{"formula": "Zr2NbCo", "sg": "I-42m", "xc": "DFT (PBE)", "net magnetic moment [μB per atom]": 0.00}
{"formula": "TiSiC2", "sg": "Cm", "case": "+1.6% biaxial strain in the (001) plane", "xc": "DFT-LDA", "hole mass (harmonic mean over directions) [m_e]": 0.910}
{"formula": "cubic BaZrO₃", "sg": "Pm3̄m, cubic", "xc": "DFT (PBE)", "lattice constant a [Å]": 4.228, "density [g/cm³]": 6.075, "mean distance to the nearest neighbour [Å]": 2.289, "shortest distance from Ba to its first shell of neighbours [Å]": 2.990, "longest distance from Ba to its first shell of neighbours [Å]": 2.990, "experiment": "a = 4.193 Å (cubic perovskite), density = 6.26 g/cm³ (pycnometry)"}
{"formula": "ZrPtS₂Se₂", "case": "nanosheet", "xc": "HSE06 hybrid DFT", "theoretical smallest direct gap [eV]": 1.718}
{"formula": "monoclinic ScTaO₄", "sg": "P2₁/c, monoclinic", "xc": "SevenNet-l3i5 (machine-learned potential)", "bulk modulus [GPa]": 195}
{"formula": "monoclinic CdPbSi₂O₇", "sg": "C2, monoclinic", "xc": "revPBE", "volume [Å³ per atom]": 13.4}
{"formula": "CdZnSeTe", "sg": "R3m", "xc": "DFT (PBE)", "formation energy [eV per atom]": -0.56}
{"formula": "orthorhombic SnSO₅", "sg": "Pnma, orthorhombic", "xc": "PBE0", "theoretical smallest direct gap [eV]": 2.555}
{"formula": "orthorhombic CrMn₅GaGe", "sg": "Amm2, orthorhombic", "case": "+5.4% shear strain between [001] and [010]", "xc": "DFT-LDA", "remark": "doubtful", "density of states within about 0.2 eV of the Fermi level [states/eV per atom]": 1.264, "spin polarisation near the Fermi level [%]": 32.45, "largest spin moment on one atom [μB]": 1.248}
{"formula": "rhombohedral In₂GaAl₂P₅", "sg": "R3m, rhombohedral", "case": "+1% biaxial strain in the (10-10) plane", "xc": "r2SCAN meta-GGA", "hole mass (harmonic mean over directions) [m_e]": 0.281}
{"formula": "rutile TiO2", "sg": "P42/mnm", "xc": "PET-OMat-S+D3(BJ) (machine-learned potential)", "volume [Å³ per atom]": 10.5, "experiment": "volume = 10.41 Å³/atom (diffraction)"}
{"formula": "hexagonal Ti₃Co₃SiGe₂", "sg": "P6̄2m, hexagonal", "xc": "revPBE", "density of states at the Fermi level [states/eV per atom]": 0.862, "spin polarisation near the Fermi level [%]": 10.68, "largest spin moment on one atom [μB]": 0.262}